Calculated properties

Task: estimate the MACE-MPA-0 (machine-learned potential) result for plutonium monotelluride (PuTe) (space group #225).
Answer: volume 31.2 Å³ per atom
Measurements on it find a volume of 29.55 Å³/atom (diffraction).

Task: estimate the r²SCAN result for K2CuAuCl2Br4 (space group I4/mmm).
Answer: volume 29.3 Å³ per atom

Task: estimate the GGA-PBEsol result for alpha-rubidium telluride.
Answer: volume 44.7 Å³ per atom

Q: What does GGA-PBEsol give for Ni3Ru4Ir (space group #10)?
A: The volume is 12.5 Å³ per atom.